First-principles data

Co8 Ge1 in I4/mmm | PET-OMat-S (machine-learned potential) | ΔH<sub>f</sub> -0.03 eV atom⁻¹
Ag3 As1 Se3 in R3c, (0001) plane strained biaxially by -0.75% | r2SCAN meta-GGA | reciprocal of the direction-averaged inverse hole effective mass 0.460 mₑ
Al4 C4 Si1 in P6<sub>3</sub>mc, under 3 GPa | r2SCAN meta-GGA | calculated direct gap E<sub>g</sub>,dir 2.143 eV [expt.: Al4 C4 Si1 (hexagonal wurtzite-type Al4 C4 Si1, P63mc) at ambient pressure: smallest direct gap 3.2 eV (phase modulated spectroscopic ellipsometry)]
Mo1 S6 Sn1 Zr1 in P3m1 | optPBE-vdW | calculated band gap E<sub>g</sub> 0.00 eV
BaNiCu2 in R3m, +2% biaxial strain in the (0001) plane | MACE-MPA-0 (machine-learned potential) | total energy per atom referenced to zero strain 8.257 meV per atom | half-trace of the in-plane stress tensor (compression negative) 2.937 GPa
Hf1 N4 Ti1 Zr2 in C2 | mBEEF | density of states within about 0.4 eV of the Fermi energy 0.356 states/eV per atom
Au1 Ba1 in Pm-3m | N12-SX | density of states within about 0.2 eV of the Fermi energy 0.632 states/eV per atom | average v<sub>F</sub> 7.980 10⁵ m/s
CoCN2 in P63/mmc | DFT (PBEsol) | elastic modulus C<sub>33</sub> 594.1 GPa | elastic modulus C<sub>44</sub> 58.62 GPa | isotropic Poisson ratio (VRH) 0.331 | longitudinal sound velocity v<sub>l</sub> (polycrystalline) 7.745 km/s | speed of sound (shear waves, polycrystal) 3.891 km/s | elastic-constant Debye temperature T<sub>D</sub> 635.4 K